Computed values

In the lab, La3Pt4 (R-3) shows a Debye temperature of 178 K (with under 20% LaPt₂ impurity, from the heat capacity, on a polycrystal). When La3Pt4 (R-3) is calculated with r2SCAN meta-GGA (remark: metallic, and in good metals electrons carry most of the heat), the electronic contribution to the thermal conductivity at 300 K (Wiedemann–Franz law) is 9.1 W/(m K), the Pugh's ratio B/G is 4.10, the speed of sound (longitudinal) is 3.26 km/s, the transverse sound velocity is 1.40 km/s, the mean sound speed is 1.58 km/s, the Debye temperature is 165 K and the κ_min is 0.41 W/(m K).
When Pt₂ZnAl (P4/mmm, #123) is calculated with r2SCAN meta-GGA (remark: metallic, and in good metals electrons carry most of the heat), the electronic contribution to the thermal conductivity at 300 K (Wiedemann–Franz law) is 130 W/(m K), the Pugh's ratio B/G is 2.58, the speed of sound (longitudinal) is 4.62 km/s, the transverse sound velocity is 2.34 km/s, the mean sound speed is 2.62 km/s, the Debye temperature is 322 K and the κ_min is 0.88 W/(m K).
We ran r2SCAN meta-GGA on Y₃HfN₄ (Cmmm, #65) (remark: metallic, and in good metals electrons carry most of the heat) and found that its electronic contribution to the thermal conductivity at 300 K (Wiedemann–Franz law) is 48 W/(m K), its Pugh's ratio B/G is 1.34, its speed of sound (longitudinal) is 7.19 km/s, its transverse sound velocity is 4.40 km/s, its mean sound speed is 4.86 km/s, its Debye temperature is 604 K and its κ_min is 1.6 W/(m K).
We ran r2SCAN meta-GGA on YZr3N4 (Cmmm) (remark: metallic, and in good metals electrons carry most of the heat) and found that its electronic contribution to the thermal conductivity at 300 K (Wiedemann–Franz law) is 41 W/(m K), its Pugh's ratio B/G is 1.50, its speed of sound (longitudinal) is 8.09 km/s, its transverse sound velocity is 4.81 km/s, its mean sound speed is 5.32 km/s, its Debye temperature is 681 K and its κ_min is 1.8 W/(m K).
When Mg₃AlB₈ (P6/mmm, #191) is calculated with r2SCAN meta-GGA (remark: metallic, and in good metals electrons carry most of the heat), the electronic contribution to the thermal conductivity at 300 K (Wiedemann–Franz law) is 130 W/(m K), the Pugh's ratio B/G is 1.25, the speed of sound (longitudinal) is 11.0 km/s, the transverse sound velocity is 6.87 km/s, the mean sound speed is 7.57 km/s, the Debye temperature is 1075 K and the κ_min is 3.1 W/(m K).
We ran r2SCAN meta-GGA on TlCu₂S₂ (I4/mmm, #139) (remark: metallic, and in good metals electrons carry most of the heat) and found that its electronic contribution to the thermal conductivity at 300 K (Wiedemann–Franz law) is 17 W/(m K), its Pugh's ratio B/G is 2.44, its speed of sound (longitudinal) is 3.27 km/s, its transverse sound velocity is 1.68 km/s, its mean sound speed is 1.89 km/s, its Debye temperature is 210 K and its κ_min is 0.51 W/(m K).
When InNbS2 (P-6m2) is calculated with r2SCAN meta-GGA (remark: metallic, and in good metals electrons carry most of the heat), the electronic contribution to the thermal conductivity at 300 K (Wiedemann–Franz law) is 10 W/(m K), the Pugh's ratio B/G is 1.72, the speed of sound (longitudinal) is 4.31 km/s, the transverse sound velocity is 2.47 km/s, the mean sound speed is 2.74 km/s, the Debye temperature is 296 K and the κ_min is 0.68 W/(m K).
When ScMgRhPt (F-43m) is calculated with r2SCAN meta-GGA (remark: metallic, and in good metals electrons carry most of the heat), the electronic contribution to the thermal conductivity at 300 K (Wiedemann–Franz law) is 87 W/(m K), the Pugh's ratio B/G is 4.48, the speed of sound (longitudinal) is 4.41 km/s, the transverse sound velocity is 1.83 km/s, the mean sound speed is 2.07 km/s, the Debye temperature is 245 K and the κ_min is 0.71 W/(m K).
We ran r2SCAN meta-GGA on CoIn₃ (P4₂/mnm, #136) (remark: metallic, and in good metals electrons carry most of the heat) and found that its electronic contribution to the thermal conductivity at 300 K (Wiedemann–Franz law) is 17 W/(m K), its Pugh's ratio B/G is 1.74, its speed of sound (longitudinal) is 4.24 km/s, its transverse sound velocity is 2.42 km/s, its mean sound speed is 2.69 km/s, its Debye temperature is 293 K and its κ_min is 0.68 W/(m K).
We ran r2SCAN meta-GGA on LaPtAuGa₂ (P4/nmm, #129) (remark: metallic, and in good metals electrons carry most of the heat) and found that its electronic contribution to the thermal conductivity at 300 K (Wiedemann–Franz law) is 18 W/(m K), its Pugh's ratio B/G is 4.03, its speed of sound (longitudinal) is 3.73 km/s, its transverse sound velocity is 1.61 km/s, its mean sound speed is 1.82 km/s, its Debye temperature is 199 K and its κ_min is 0.52 W/(m K).
We ran r2SCAN+rVV10 on Sr₂AuAl (R3m, #160) (remark: metallic, and in good metals electrons carry most of the heat) and found that its electronic thermal conductivity at 300 K from the Wiedemann–Franz law (r2SCAN) is 21 W/(m K), its Pugh's ratio B/G is 2.28, its speed of sound (longitudinal) is 2.82 km/s, its transverse sound velocity is 1.48 km/s, its mean sound speed is 1.66 km/s, its Debye temperature is 151 K and its κ_min is 0.30 W/(m K).
When Pd2NbAl (P4/mmm) is calculated with r2SCAN meta-GGA (remark: metallic, and in good metals electrons carry most of the heat), the electronic contribution to the thermal conductivity at 300 K (Wiedemann–Franz law) is 46 W/(m K), the Pugh's ratio B/G is 2.48, the speed of sound (longitudinal) is 5.66 km/s, the transverse sound velocity is 2.90 km/s, the mean sound speed is 3.24 km/s, the Debye temperature is 391 K and the κ_min is 1.0 W/(m K).